{"formula": "NaLiZnSe2", "sg": "Cm", "xc": "DFT-PBEsol", "remark": "doubtful", "mean clamped-ion dielectric constant": 5.795, "directionally averaged long-wavelength refractive index": 2.407}
{"formula": "LaSi2Al2", "sg": "I4/mmm", "xc": "PET-MAD-S 1.6 (machine-learned potential)", "volume [Å³ per atom]": 19}
{"formula": "Hf-Pd-Cu compound Hf4PdCu", "sg": "P4/mmm, #123", "xc": "DFT-HSE06", "lowest ω_opt(Γ) (< 0 if imaginary) [1/cm]": 51.28}
{"formula": "Cd2Zn2S3Se", "sg": "Cmm2, #35", "xc": "DFT-r2SCAN", "static εr": 9}
{"formula": "LiTaSe3", "sg": "R3c", "xc": "DFT-r2SCAN", "directionally averaged hole effective mass (harmonic mean) [m₀]": 0.529}
{"formula": "Rh2As2SeS", "sg": "P2_1, #4", "xc": "DFT-PBEsol", "polycrystalline transverse sound velocity [km/s]": 3.478, "Debye temperature from elastic wave velocities [K]": 450.6}
{"formula": "W2Ti2S7Se", "sg": "P3m1, #156", "xc": "DFT-r2SCAN", "remark": "doubtful: it includes the strain energy of another functional's geometry", "formation enthalpy [eV atom⁻¹]": -1.1}
{"formula": "Lu4O4H3F", "sg": "Pm", "xc": "DFT-r2SCAN", "formation enthalpy [eV atom⁻¹]": -2.9}
{"formula": "TiMoRu3Ni3", "sg": "P4mm", "xc": "PET-OMat-S (machine-learned potential)", "elastic stiffness coefficient c44 [GPa]": 141.5, "isotropic Poisson ratio (VRH)": 0.298, "polycrystalline longitudinal sound velocity [km/s]": 6.099, "polycrystalline transverse sound velocity [km/s]": 3.271, "Debye temperature from elastic wave velocities [K]": 461.3}
{"formula": "Ti4AlN2S", "sg": "P-6m2, #187", "case": "at the lattice parameters of Ti4AlC2S", "xc": "DFT-r2SCAN", "density of states within about 0.2 eV of the Fermi energy [states/eV per atom]": 0.527}
{"formula": "Al-Ta-Pt compound AlTaPt2", "sg": "Pmm2, #25", "xc": "DFT-r2SCAN", "volume [Å³ per atom]": 16}
{"formula": "tungsten oxide (WO2)", "sg": "Fm-3m, #225", "xc": "GAM", "density of states within about 0.2 eV of the Fermi energy [states/eV per atom]": 1.740, "mean Fermi velocity ⟨vF⟩ [10⁵ m/s]": 1.671}
{"formula": "scandium aluminum nitride (ScAlN2)", "sg": "P3m1, #156", "xc": "DFT-HSE06", "theoretical Eg^dir [eV]": 4.480}
{"formula": "Si2N2O", "sg": "Cc, #9", "lab value": "Si2N2O (Cmc21): formation enthalpy = -888 kJ/mol (powder, 298.15 K, Knudsen-cell mass spectrometry)", "xc": "DFT-PBEsol", "formation enthalpy [eV atom⁻¹]": -1.7}
{"formula": "chalcopyrite ZnSnAs2", "sg": "I-42d", "case": "-1.6% uniaxial strain along [001]", "xc": "DFT-r2SCAN", "E_strain [meV/atom]": 1.258, "axial stress under uniaxial loading (tensile positive) [GPa]": -0.996}
{"formula": "Hf-Pd-In compound Hf2PdIn", "sg": "P4/mmm, #123", "case": "at the lattice parameters of Hf2CuIn", "xc": "DFT-r2SCAN", "density of states within about 0.2 eV of the Fermi energy [states/eV per atom]": 0.752, "mean Fermi velocity ⟨vF⟩ [10⁵ m/s]": 4.014, "unscreened plasma energy averaged over polarisation directions [eV]": 4.705, "bare in-plane plasma frequency ωp,ab [eV]": 4.612, "Drude plasma frequency for light polarized along c [eV]": 4.885, "direction-averaged ρλ [10⁻¹⁶ Ω m²]": 11.42}
{"formula": "iron indium silicide (FeIn2Si)", "sg": "P6_3/mmc, #194", "xc": "DFT (LDA)", "net magnetic moment μ [μB per atom]": 0.2}
{"formula": "Mg-Sc-Cu-Pt compound MgScCuPt", "sg": "P4mm, #99", "xc": "DFT-r2SCAN", "ρ0λ along c [10⁻¹⁶ Ω m²]": 8.626}
{"formula": "strontium indium oxide (Sr3In2O6)", "sg": "I4/mmm, #139", "xc": "DFT-r2SCAN", "CBM effective mass [m₀]": 0.33}
{"formula": "Zr-Hf-Ru compound Zr4HfRu", "sg": "P4/mmm, #123", "xc": "DFT-r2SCAN", "volume [Å³ per atom]": 21}
{"formula": "zinc blende GaN", "case": "(001) biaxial strain, ε = -0.8%", "lab value": "unstrained GaN (zinc-blende, F-43m): band gap = 3.27 eV (approximate value)", "xc": "r2SCANh", "theoretical bandgap [eV]": 2.9}
{"formula": "L12 CrPd3", "sg": "Pm-3m, #221", "case": "strained +6.75% in shear between [110] and [001]", "xc": "mBEEF", "remark": "not the ground state", "net magnetic moment μ [μB per atom]": 0.8}
{"formula": "Nb-Mn-Al compound NbMnAl2", "sg": "Imm2, #44", "xc": "DFT-HSE06", "maximum zone-centre phonon frequency ω_max of the modelled cell [1/cm]": 411.3}
{"formula": "LaScS2", "sg": "R-3m", "xc": "DFT-PBEsol", "Debye temperature from elastic wave velocities [K]": 377.4}
{"formula": "Fe-Cu compound Fe4Cu5", "sg": "I4/mmm, #139", "xc": "DFT-r2SCAN", "remark": "without LO-TO splitting", "ω_max(Γ) [1/cm]": 285}
{"formula": "platinum silicide (PtSi2)", "sg": "Fm-3m, #225", "xc": "vdW-DF-C09", "remark": "without LO-TO splitting", "ω_max(Γ) [1/cm]": 314}
{"formula": "Ga3PAs2", "sg": "I-4m2, #119", "xc": "DFT-PBEsol", "volume [Å³ per atom]": 22}
{"formula": "magnesium mercury sulfide (Mg3HgS4)", "sg": "P-43m, #215", "xc": "vdW-DF-cx", "bulk modulus [GPa]": 55}
{"formula": "Nb3TeSe8", "sg": "C2/m, #12", "xc": "HSE06+D3(BJ)", "formation enthalpy [eV atom⁻¹]": -0.6}
{"formula": "PbN3Cl", "sg": "P2_1/m, #11", "case": "+2.4% strain applied along the [001] axis", "xc": "DFT-r2SCAN", "remark": "without LO-TO splitting", "ω_max(Γ) [1/cm]": 2096}
{"formula": "Ni-Ir compound NiIr5", "sg": "P-6m2, #187", "case": "at the lattice parameters of NiCu5", "xc": "DFT-PBEsol", "ρph(300 K) in the ab plane [μΩ cm]": 5.023, "300 K lattice-scattering resistivity along c [μΩ cm]": 6.859, "λep": 0.335, "electron MFP at room temperature [nm]": 9.259}
{"formula": "CSi9", "sg": "Imm2, #44", "xc": "DFT-PBEsol", "theoretical bandgap [eV]": 0.0}